DFT results

tetragonal SrZrCu$_4$Si$_4$ (strontium zirconium copper silicide) in #99 by DFT-PBEsol (remark: doubtful: it includes the strain energy of another functional's geometry) -> enthalpy of formation -0.39 eV atom⁻¹
B2 iron rhodium by DFT-r2SCAN -> net magnetization 2.20 μ_B/atom; vs lab value: saturation moment per atom 1.85 μB (CsCl-type, polycrystal, 52.0 at.% Rh; high-temperature ferromagnetic phase, extrapolated to 0 K, magnetization)
tetragonal Mn-Pd-Ag compound Mn$_2$Pd$_3$Ag$_3$ in #107, -1.5% axial strain in the [001] direction by SevenNet-l3i5 (machine-learned potential) -> strain energy 0.739 meV/atom, tension-positive uniaxial stress -0.927 GPa
rhombohedral CsKI$_2$ (cesium potassium iodide) in #166, under 2 GPa pressure by PET-OMAD-S (machine-learned potential) -> stiffness matrix element C44 15.70 GPa, Poisson's ratio (Voigt–Reuss–Hill average) 0.369, polycrystalline P-wave velocity 2.586 km s⁻¹, S-wave velocity of the polycrystalline material 1.179 km s⁻¹, Debye temperature from elastic wave velocities 113.3 K
orthorhombic Ba-Hf-Pt compound BaHfPt$_2$ in #38 by DFT (LDA) -> cell length a 4.161 Å, unit cell dimension b 3.618 Å, c-axis lattice parameter 13.01 Å, density 11.97 g/cm3, average nearest-neighbor distance ⟨d$_{NN}$⟩ 2.787 Å
cubic perovskite barium titanium oxide by DFT-PBEsol -> compression modulus 180 GPa; vs lab value: bulk modulus 200 GPa (cubic perovskite)
monoclinic CdHgBr$_4$ (cadmium mercury bromide) in #12, keeping the CdHgCl$_4$ lattice by PBE+D3(BJ) -> average nearest-neighbor distance ⟨d$_{NN}$⟩ 2.748 Å, mean distance between the bromine site and the 3 closest atoms 2.761 Å
sinoite (disilicon dinitride oxide), under biaxial strain of +3.6% in the (010) plane, other dimensions fixed by DFT-PBEsol -> strain energy 35.80 meV/atom, ⟨σ$_∥$⟩ (tension positive) 13.29 GPa
hexagonal H3 Lu1 O3 in #173, (11$\bar{2}$0) in-plane biaxial strain of -1.5% by DFT-PBE -> reciprocal of the direction-averaged inverse hole effective mass 1.099 m₀
cubic RuSi$_2$ (ruthenium silicide) in #225 by SCAN -> cell volume per atom 14.8 Å³/atom
InGa3O6 in Cm, +1% biaxial strain in the (010) plane by HSE06@PBE -> computed lowest direct band-gap energy E$_{dir}$ 3.383 eV; vs lab value: In0.5Ga1.5O3 (alloy, monoclinic beta-Ga2O3 type (dominant), C2/m): band gap 4.55 eV (film)
rhombohedral Au1 F2 H2 Sc1 in #160, under 3 GPa pressure by PBE+D3(BJ) -> cell volume per atom 12.5 Å³/atom
hexagonal CoSe (cobalt monoselenide) in #194 by LAK -> density of states N(E) averaged over approximately E$_F$ ± 0.2 eV 0.627 states/eV per atom, Fermi velocity averaged over the Fermi surface 3.313 10⁵ m/s
monoclinic SnWSe$_4$ (tin tungsten selenide) in #10, under 4 GPa pressure by vdW-DF-C09 -> density of states N(E) averaged over approximately E$_F$ ± 0.2 eV 0.394 states/eV per atom
AlB2-type scandium diboride, -1.5% axial strain in the [1$\bar{1}$00] direction by DFT-PBE (remark: without LO-TO splitting) -> top zone-centre optical mode 816 1/cm
Ti$_2$GaC MAX phase in #194 by DFT-r2SCAN -> cell volume per atom 13.6 Å³/atom
monoclinic ZrTi$_2$PtSi$_4$ (zirconium titanium platinum silicide) in #6, +3% axial strain in the [010] direction by PET-OMat-S (machine-learned potential) -> cell volume per atom 15.7 Å³/atom
orthorhombic LiTaO$_3$ (lithium metatantalate) in #63, (100) in-plane biaxial strain of -2% by DFT-HSE06 -> computed energy gap 5.33 eV; vs lab value: unstrained LiTaO3 (R3c): band gap 4.53 eV (powder, diffuse reflectance)
monoclinic ZrTi$_3$O$_8$ (zirconium titanium oxide) in #8, +4.5% shear deformation between [001] and [010] by vdW-DF-C09 (remark: doubtful: the cells may differ in a second way, such as a distortion that only some of them made, so their differences needn't come from the stated change) -> computed lowest direct band-gap energy E$_{dir}$ 2.592 eV
InAlBN3 in P3m1 by DFT (LDA) -> computed energy gap 1.17 eV
trigonal Te in P3121, -1.2% uniaxial strain along [1-100] by DFT-PBEsol -> softest optical mode frequency at q = 0 (negative if unstable) 79.30 1/cm
ZnSiN2 in P3m1, -0.8% uniaxial strain along [1-100] by DFT-PBEsol (remark: without LO-TO splitting) -> top zone-centre optical mode 1003 1/cm
rhombohedral InGa$_4$As$_5$ (indium gallium arsenide) in #160 by GFN1-xTB (tight binding) (remark: without LO-TO splitting) -> top zone-centre optical mode 256 1/cm
CdZnSe2 in R3m, +3% biaxial strain in the (0001) plane by GLLB-SC -> computed lowest direct band-gap energy E$_{dir}$ 1.533 eV; vs lab value: unstrained CdZnSe2 (alloy, F-43m): band gap 2.1 eV (experimental value quoted from Adachi's 2009 compilation)
AlGa3N4 in Pm by GW (G₀W₀@PBE) -> computed energy gap 3.35 eV; vs lab value: Al0.25Ga0.75N (alloy, amorphous): optical gap 4.1 eV (film, from transmission cutoff near 300 nm, UV-visible transmission)
rhombohedral AsI$_3$ (arsenic(III) iodide) in #148 by LAK -> reciprocal of the direction-averaged inverse hole effective mass 1.635 m₀
monoclinic Sn$_2$Si$_3$ (tin silicide) in #8, (001) in-plane biaxial strain of +1% by DFT-PBE -> cell volume per atom 26.8 Å³/atom
hcp Ir in P63/mmc by DFT-PBE -> density 21.96 g/cm3, average nearest-neighbor distance ⟨d$_{NN}$⟩ 2.732 Å, cell length a 2.747 Å, c-axis lattice parameter 4.450 Å, mean distance between the iridium site and the 12 closest atoms 2.739 Å; vs lab value: Ir (Fm-3m): density 22.4 g/cm³ (from specific gravity)
TaMoN2 in C2/m, -0.8% uniaxial strain along [010] by DFT-PBE -> cell length a 12.61 Å, unit cell dimension b 2.886 Å, c-axis lattice parameter 7.672 Å, density 12.08 g/cm3, average nearest-neighbor distance ⟨d$_{NN}$⟩ 2.192 Å, shortest Ta nearest-neighbour distance 2.180 Å
trigonal LaYO$_3$ (lanthanum yttriate) in #156, under 10 GPa pressure by HSE06@PBE -> computed lowest direct band-gap energy E$_{dir}$ 6.176 eV
tetragonal KScSn$_2$O$_6$ (potassium scandium tin oxide) in #123 by DFT-r2SCAN (remark: doubtful) -> effective mass of electrons 0.38 m₀
V3Pb in P63/mmc, +0.5% biaxial strain in the (0001) plane by DFT-r2SCAN -> density of states N(E) averaged over approximately E$_F$ ± 0.2 eV 1.141 states/eV per atom, strain energy 0.418 meV/atom, ⟨σ$_∥$⟩ (tension positive) 1.109 GPa